{"formula": "Ge3Si", "sg": "P-4m2", "case": "+3% uniaxial strain along [001]", "xc": "r²SCAN-L", "V/N [A^3/atom]": 22}
{"formula": "alpha-quartz GeO2", "sg": "P3221", "xc": "LDA+U", "V/N [A^3/atom]": 13, "observed": "volume 13.53 Å³/atom (diffraction)"}
{"formula": "Ca3AlN", "sg": "Pm-3m, No. 221", "xc": "SevenNet-l3i5 (machine-learned potential)", "V/N [A^3/atom]": 24}
{"formula": "Ca2NiAuIn4", "sg": "Amm2", "xc": "optPBE-vdW", "V/N [A^3/atom]": 23}
{"formula": "Ga2MoWO8F2", "sg": "P-4m2, No. 115", "xc": "PBEsol", "V/N [A^3/atom]": 13}
{"formula": "L10 FePt", "xc": "r²SCAN-L", "V/N [A^3/atom]": 14, "observed": "volume 13.70 Å³/atom (diffraction)"}
{"formula": "Ta2NbW3C3", "sg": "P3m1, No. 156", "xc": "LDA", "V/N [A^3/atom]": 13}
{"formula": "MgCu2GeTe4", "sg": "I-42m, No. 121", "case": "P = 6 GPa", "xc": "PET-OMat-S (machine-learned potential)", "V/N [A^3/atom]": 26}
{"formula": "InGaAl2Sb2As2", "sg": "Cm, No. 8", "xc": "mBEEF", "V/N [A^3/atom]": 27}
{"formula": "Zr4C2AsSe", "sg": "P-6m2", "xc": "r²SCAN+SOC", "V/N [A^3/atom]": 16}
{"formula": "CsMgAgSe2", "sg": "Cmme", "xc": "PBEsol", "V/N [A^3/atom]": 29}
{"formula": "TiPtS2Se2", "sg": "P-3m1, No. 164", "case": "P = 6 GPa", "xc": "LDA", "V/N [A^3/atom]": 17}
{"formula": "Li3NbO4", "sg": "C2/m", "xc": "WC", "V/N [A^3/atom]": 9, "observed": "volume 9.39 Å³/atom (20 K, diffraction)"}
{"formula": "MgSn2S3", "sg": "Immm, No. 71", "xc": "HSE06", "V/N [A^3/atom]": 22}
{"formula": "Ba4SbBiO", "sg": "I4mm, No. 107", "xc": "PBEsol", "V/N [A^3/atom]": 36}
{"formula": "Ga2TeS", "sg": "P63mc, No. 186", "case": "(0001) biaxial strain, ε = +1.6%", "xc": "HSE06+D3", "V/N [A^3/atom]": 27}
{"formula": "Au2InAlS2Se2", "sg": "C2", "xc": "MACE-MPA-0+D3(BJ) (machine-learned potential)", "V/N [A^3/atom]": 24}
{"formula": "Ga2S3", "sg": "I41md", "xc": "PBEsol", "V/N [A^3/atom]": 24, "observed": "Ga2S3 (Cc): volume 21.34 Å³/atom (294 K, diffraction)"}
{"formula": "B2 PdCu", "xc": "PBEsol", "V/N [A^3/atom]": 13, "observed": "volume 13.34 Å³/atom (diffraction)"}
{"formula": "Ga4Al2P5Sb", "sg": "P3m1, No. 156", "xc": "PET-OMat-S (machine-learned potential)", "V/N [A^3/atom]": 22}
{"formula": "Ti3Os", "sg": "Immm, No. 71", "xc": "vdW-DF2", "V/N [A^3/atom]": 17}
{"formula": "trigonal Se", "sg": "P3121", "case": "-0.75% uniaxial strain along [1-100]", "xc": "r²SCAN+D3(BJ)", "remark": "doubtful: it relaxed to a cell whose proportions differ from the given one's by over 8%", "V/N [A^3/atom]": 27, "observed": "unstrained Se (P3221): volume 27.10 Å³/atom (diffraction)"}
{"formula": "L12 Pt3Pb", "sg": "Pm-3m, No. 221", "xc": "MS-B86bl", "V/N [A^3/atom]": 17, "observed": "volume 16.71 Å³/atom (diffraction)"}
{"formula": "Fr2MnI2Cl4", "sg": "I4/mmm, No. 139", "case": "(001) biaxial strain, ε = -0.5%", "xc": "PBEsol", "V/N [A^3/atom]": 32}
{"formula": "Ba2ScLiO4", "sg": "P4/mmm, No. 123", "xc": "r2SCAN", "V/N [A^3/atom]": 17}
{"formula": "NiCuTe", "sg": "F-43m, No. 216", "xc": "SevenNet-l3i5 (machine-learned potential)", "V/N [A^3/atom]": 17}
{"formula": "Sc6In2O", "sg": "Fm-3m", "xc": "rev-vdW-DF2", "V/N [A^3/atom]": 20}
{"formula": "ScAlSn", "sg": "Cmcm", "xc": "HSE06", "V/N [A^3/atom]": 21}
{"formula": "Ca3Ir2Au", "sg": "P4/mmm, No. 123", "xc": "HSE06", "V/N [A^3/atom]": 21}
{"formula": "Cu2InGaSe4", "sg": "I-42m, No. 121", "xc": "rMS-RPBEl", "V/N [A^3/atom]": 24}
{"formula": "CsCl-type IrAl", "xc": "PBEsol", "V/N [A^3/atom]": 13}
{"formula": "AgSn4", "sg": "Ccce, No. 68", "xc": "HSE06", "V/N [A^3/atom]": 26}